Computed values

Q: What does GGA-PBEsol give for intermetallic CoPt2Ni (No. 119)?
A: The calculated Eg is 0.00 eV.

Task: estimate the PET-OMat-S (machine-learned potential) result for zinc-blende cadmium sulfide.
Answer: formation energy per atom -0.65 eV per atom
In the lab, it shows a formation enthalpy of -148 kJ/mol (give or take 0.022, at 298 K, by oxide melt solution calorimetry).

Q: What does GGA-PBEsol give for ordered Sn0.25Si0.75C (No. 215) (under uniaxial strain of -3.6% in the [111] direction)?
A: The frequency of the lowest Γ-point optical mode (negative values denote imaginary frequencies) is 217.0 cm^-1, the direction-averaged optical dielectric constant is 8.051 and the mean long-wavelength refractive index is 2.837.

Task: estimate the RPBE result for CsAlSiO4 (P1).
Answer: conduction-band effective mass 0.45 mₑ

Task: estimate the PET-MAD-S 1.6 (machine-learned potential) result for marcasite-type iron diselenide.
Answer: G_VRH 90.79 GPa and aggregate Young's modulus Y (VRH) 216.3 GPa

Q: What does PBEsol+U give for potassium nickel trifluoride (KNiF3) (No. 140) (remark: not the ground state)?
A: The total magnetic moment per atom is 0.40 Bohr magnetons per atom.

Q: What does r²SCAN give for the lead silicide Pb3Si7 (No. 119) (at the lattice parameters of Sn3Si7)?
A: The N(E) within ~0.2 eV of EF is 0.200 states/eV per atom.

Q: What does TPSS give for the tantalum molybdenum tungsten silicide Ta2MoWSi8 (No. 21)?
A: The N(E) within ~0.4 eV of EF is 0.369 states/eV per atom.